DFT results

Experiment gives unstrained RbBr (Fm-3m) an electronic permittivity of 2.33. Experiment gives unstrained RbBr (rocksalt, Fm-3m) a refractive index of 1.55 (single crystal). With PBEsol, we obtain for rock-salt RbBr in Fm-3m (+2% biaxial strain in the (001) plane) a lowest zone-center optical phonon frequency (negative if imaginary) of 71.51 1/cm, a one-third of the trace of the high-frequency dielectric tensor of 2.540, a static refractive index n(0) averaged over directions of 1.594 and a ne − no of 0.007. Calculations on As4Ba2Co2OTi2 in I4/mmm, no. 139 (+1.2% biaxial strain in the (001) plane) with PBE yield an εzz (z normal to the (001) plane) of -1.282 %. Calculations on SSeTe2Zr2 in P3m1, no. 156 (+4.5% shear strain between [11-20] and [1-100]) with LDA yield a calculated E_gap of 0.00 eV. Calculations on AlB3N3P in Pmm2, no. 25 with PBE+D3(BJ) yield a me* of 0.48 m₀. Calculations on Ga2TeSe in P-6m2 (-1.6% uniaxial strain along [1-100]) with PBE+D3(BJ) yield an average volume per atom of 27.0 Å^3/atom. With PBE, we obtain for HfLaNaO6Pb in F-43m, no. 216 a me* of 0.40 m₀. Calculations on marcasite-type RuP2 in Pnnm (+3% uniaxial strain along [100], other dimensions held) with LDA yield a hole effective mass (harmonic mean over directions) of 0.248 m₀, an energy relative to the unstrained structure of 16.16 meV per atom and a uniaxial stress (tension positive) of 11.93 GPa. With PBEsol, we obtain for Au2In3 in C2/m, no. 12 a calculated E_gap of 0.00 eV. With PBEsol, we obtain for AlCuN2Rb in P-4m2, no. 115 (+0.5% biaxial strain in the (001) plane) a unit cell dimension a of 3.660 angstrom, a lattice parameter c of 6.214 angstrom, a theoretical density of 4.071 g cm⁻³, a mean NN distance of 2.175 angstrom, a smallest first-neighbour distance of copper of 1.967 angstrom and a maximum distance from Cu to its first-shell neighbors of 1.967 angstrom. Calculations on ordered MoSe0.5Te1.5 in P3m1, no. 156 (-1.2% biaxial strain in the (0001) plane) with rev-vdW-DF2 yield a me* of 0.47 m₀. With PBEsol, we obtain for Co2AgAu in P-6m2 (+2.25% uniaxial strain along [1-100]) a calculated E_gap of 0.00 eV. Calculations on Pt2Cu3Al3 in P-6m2 with PBE yield a heat of formation of -0.46 eV atom⁻¹. Calculations on Al2FeMnSn2 in P-4m2, no. 115 (-1.2% biaxial strain in the (001) plane) with r2SCAN+rVV10 yield an electronic density of states near the Fermi level (within about 0.2 eV) of 0.515 states/eV per atom, a spin polarisation near the Fermi level of -28.34 % and a highest spin moment of any atom of 2.956 μB. With r2SCAN+rVV10, we obtain for Cu3Fe in P4/mmm, no. 123 (+2.4% biaxial strain in the (001) plane) a calculated E_gap of 0.00 eV. Calculations on Co2NiPt3 in Cmmm, no. 65 with PBE yield an electronic density of states near the Fermi level (within about 0.2 eV) of 1.058 states/eV per atom, a spin polarisation near the Fermi level of -55.83 % and a highest spin moment of any atom of 1.892 μB. As measured, LiPdAl2 (Fm-3m) has a volume of 13.81 Å³/atom (diffraction). Calculations on LiPdAl2 in Fm-3m with LAK yield an average volume per atom of 14.2 Å^3/atom. Calculations on Sc2GaAl2N5 in R-3m with r2SCAN yield a hole effective mass (harmonic mean over directions) of 0.607 m₀. With vdW-DF-cx, we obtain for AgCuInNi in Pmmm, no. 47 a heat of formation of 0.06 eV atom⁻¹. Calculations on AuCu3Sn4 in P2/m, no. 10 (-1.5% uniaxial strain along [100]) with vdW-DF-cx (remark: doubtful: the k-mesh, or the interpolation on it, may be too coarse) yield an electronic density of states near the Fermi level (within about 0.2 eV) of 0.324 states/eV per atom. With optB88-vdW, we obtain for PbF4 in I4/mmm (at 2 GPa) (remark: doubtful) a hole effective mass (harmonic mean over directions) of 3.510 m₀. With PBEsol, we obtain for W2MoO9 in Cmmm (-3% biaxial strain in the (010) plane) an average volume per atom of 14.3 Å^3/atom. Calculations on ordered Hf0.5Ti0.5Se2 in P21/m, no. 11 (P21/m order with 25% unlike pairs) with SevenNet-0 (machine-learned potential) yield a heat of formation of -1.13 eV atom⁻¹. Calculations on Nb5MoC3B3 in P3m1 with r2SCAN yield a theoretical density of 7.527 g cm⁻³, a mean NN distance of 2.208 angstrom, a unit cell dimension a of 3.259 angstrom, a lattice parameter c of 15.08 angstrom and a mean distance between the boron site and the 6 closest atoms of 2.240 angstrom. Calculations on MoCrS6 in Fm-3m with PET-OMat-S (machine-learned potential) yield an average volume per atom of 24.1 Å^3/atom.